Crystal & Space group & Case & Method & Remark & Result & observed \\
\hline
SnGe & P-3m1 & at 4 GPa & r2SCAN & - & relative volume variation -6.713 % & - \\
wurtzite CdO & P63mc & optimized starting from the Cmc2_1 phase & HSE06 & doubtful: it includes the strain energy of another functional's geometry & E − EWZ 0.010 meV atom⁻¹ & - \\
KAgO2 & C2/c & under biaxial strain of +1% in the (001) plane & AM05 & - & strain energy 0.574 meV atom⁻¹; average in-plane normal stress (+ tensile, − compressive) 0.449 GPa & - \\
MoPdGe & P-62m & - & MACE-MPA-0 (machine-learned potential) & doubtful: it relaxed to a cell whose proportions differ from the given one's by over 8% & C44 114.8 GPa; Poisson's ratio (Voigt–Reuss–Hill average) 0.354; polycrystalline P-wave velocity 5.309 km s⁻¹; polycrystalline transverse sound velocity 2.527 km s⁻¹; Debye temperature ΘD from the average sound velocity 343.6 K & - \\
ZnO & R3m & +3% uniaxial strain parallel to [0001] & PET-OMat-S (machine-learned potential) & - & volume 12.6 Å³ per atom & unstrained ZnO (P63mc): volume = 11.90 Å³/atom (298 K, diffraction) \\
SrRuIrAs2 & I-4m2 & - & PET-OMAD-S (machine-learned potential) & - & min. optical phonon freq. at Γ (imag. as negative) 90.43 cm-1 & - \\
HfSe2 & R-3m & under biaxial strain of -3% in the (0001) plane & SCAN+rVV10 & - & strain energy 22.67 meV atom⁻¹; average in-plane normal stress (+ tensile, − compressive) -4.799 GPa & - \\
InAl2GaBAs5 & Cm & - & HSE06 & - & E_f -0.32 eV atom⁻¹ & - \\
PbSnSe2 & P4/nmm & - & HSE06 & - & E_f -0.50 eV atom⁻¹ & - \\
Cu2Si & Fm-3m & - & HSE06 & - & C44 41.50 GPa; Poisson's ratio (Voigt–Reuss–Hill average) 0.365; polycrystalline P-wave velocity 5.076 km s⁻¹; polycrystalline transverse sound velocity 2.340 km s⁻¹; Debye temperature ΘD from the average sound velocity 324.6 K & - \\
Sr2Ag2S2Se & C2/m & - & PBEsol & - & E_f -1.23 eV atom⁻¹ & - \\
Si9C & R3m & - & SevenNet-l3i5 (machine-learned potential) & without LO-TO splitting & top zone-centre optical mode 654 cm-1 & - \\
Zn2Al3GaO8 & R-3m & - & MACE-MPA-0 (machine-learned potential) & - & G_Hill 90.41 GPa; polycrystalline Young's modulus (Hill) 233.1 GPa; maximum zone-centre phonon frequency ω_max of the modelled cell 699.4 cm-1; excess enthalpy over a mechanical mixture of Fd-3m ZnGa2O4 and Fd-3m ZnAl2O4 7.454 meV atom⁻¹; Poisson's ratio (Voigt–Reuss–Hill average) 0.289; polycrystalline P-wave velocity 7.935 km s⁻¹ & - \\
LaScAg2F8 & I4/mmm & - & MS1 & - & average electron effective mass 0.61 mₑ & - \\
LiSnAs & R-3m & under biaxial strain of -1% in the (10-10) plane & HSE06 & - & calculated bandgap 0.00 eV & - \\
Y2PtP & Amm2 & - & PET-OMat-S (machine-learned potential) & - & min. optical phonon freq. at Γ (imag. as negative) 96.04 cm-1 & - \\
Hf2AlN & R-3m & - & BLYP & - & density of states within about 0.2 eV of the Fermi energy 0.362 states/eV per atom; average Fermi velocity 4.914 10⁵ m/s & - \\
AlSiS & R-3m & - & LDA & - & calculated minimum direct band gap 1.197 eV & - \\
Mn3HgSe2Te2 & P3m1 & - & HSE12 & not the ground state & volume 30.2 Å³ per atom & - \\
Ag2SrO2 & C2/c & - & AM05 & - & hole effective mass mh* harmonically averaged over directions 0.557 mₑ & - \\
Pd4Au & Immm & - & PET-OMAD-S (machine-learned potential) & - & min. optical phonon freq. at Γ (imag. as negative) 65.96 cm-1 & - \\
MoGe2 & P6222 & - & LAK & - & volume 15.5 Å³ per atom & MoGe2 (Pnma): volume = 15.65 Å³/atom (diffraction) \\
TiSnSSe3 & Cm & - & B1WC & doubtful & calculated bandgap 0.89 eV & - \\
ScGaN2 & Pmn21 & - & PET-OMAD-S (machine-learned potential) & - & average lattice thermal conductivity at 300 K 51.15 W/m-K; isotropic average of the lattice thermal conductivity tensor at 300 K in the absence of isotopic disorder 52.87 W/m-K & - \\
SrLuZn2Si2 & P-3m1 & at the lattice parameters of SrLaZn2Si2 & PBEsol & - & electrical resistivity at 300 K 53.6 micro-ohm cm & - \\
BaInAlGe2 & P3m1 & - & MACE-MPA-0 (machine-learned potential) & - & G_Hill 16.96 GPa; polycrystalline Young's modulus (Hill) 44.94 GPa; C11 66.80 GPa; C12 27.55 GPa; C13 30.28 GPa; C33 76.98 GPa & - \\
CdZnSeTe & I212121 & - & r²SCANh & - & calculated bandgap 1.67 eV & - \\
PbSi3Ge4 & R3m & - & rSCAN & - & calculated bandgap 0.00 eV & - \\
Lu2PbCl2 & R-3m & - & r²SCAN+D3(BJ) & - & min. optical phonon freq. at Γ (imag. as negative) 72.88 cm-1 & - \\
SrScAgSe3 & Cmcm & - & PBEsol & doubtful & static dielectric constant 26.2 & - \\
cubic double perovskite Sr2AlTaO6 & - & - & SevenNet-l3i5 (machine-learned potential) & - & volume 12.2 Å³ per atom & - \\
NaAlSe2 & C2 & +1.2% uniaxial strain parallel to [010] & RS-DDH & - & calculated bandgap 4.97 eV & - \\